Calculated properties

[SevenNet-0 (machine-learned potential)] Ag2CaGa2 (P4/nmm, No. 129): G_VRH = 6.67 GPa, VRH-averaged elastic modulus E = 19.24 GPa, C11 = 55.78 GPa, C12 = 50.75 GPa, C13 = 54.61 GPa, C33 = 82.00 GPa
[hybrid DFT (HSE06)] Al4Co2CuRu (100) (I4/mmm, No. 139), 5.9-Å-thick slab (remark: doubtful): E_vac − E_F = 4.94 eV
[r2SCAN+rVV10] L12 AuCu3 (Pm-3m), Ag substituting for Cu, 1 in 24: electronic DOS in a window of about ±0.4 eV centered on the Fermi energy = 0.282 states/eV per atom
[DFT (r2SCAN)] K3Na3Bi2 (P3m1): electron effective mass m* = 0.08 m_0
[MACE-MPA-0 (machine-learned potential)] Cr8Ru (I4/mmm, No. 139), neutral chromium vacancy (14-fold site), supercell size: 27 atoms, chemical potential limit: Ru-rich: E_form = 2.28 eV
[DFT-PBEsol] Au2Pt3 (P-3m1, No. 164), silver substitutional on gold, 1/14 substitution: energy of substitution = -0.23 eV
[DFT (r2SCAN)] Ge4Sc3 (Cmcm, No. 63), neutral scandium vacancy (7-fold site), supercell size: 42 atoms, chemical potential limit: Sc-rich: E_form = 3.42 eV
[TASK] MgO3V (Cmcm, No. 63): theoretical maximum gap around the Fermi energy = 2.372 eV, theoretical gap between the highest occupied and lowest unoccupied levels = 1.608 eV
[DFT-PBEsol] O4SiSr2 (100) (P21/m, No. 11), 10.4-Å-thick slab: electron affinity (EA) = 2.10 eV
[DFT-PBEsol] LiAlSi2O6 (C222): theoretical maximum gap around the Fermi energy = 4.947 eV, theoretical gap between the highest occupied and lowest unoccupied levels = 4.947 eV
[r2SCAN0] fergusonite NbO4Y (C2/c, No. 15), bismuth substitutional on yttrium, 1/4 substitution: theoretical maximum gap around the Fermi energy = 5.420 eV, theoretical gap between the highest occupied and lowest unoccupied levels = 5.420 eV; vs lab value: undoped NbO4Y (C2/c): band gap 4.4 eV (transmittance)
[r2SCAN+rVV10] Ba2TiFeO6 (Fm-3m), Zr substituting for Ti, 1 in 4: energy of substitution = -1.05 eV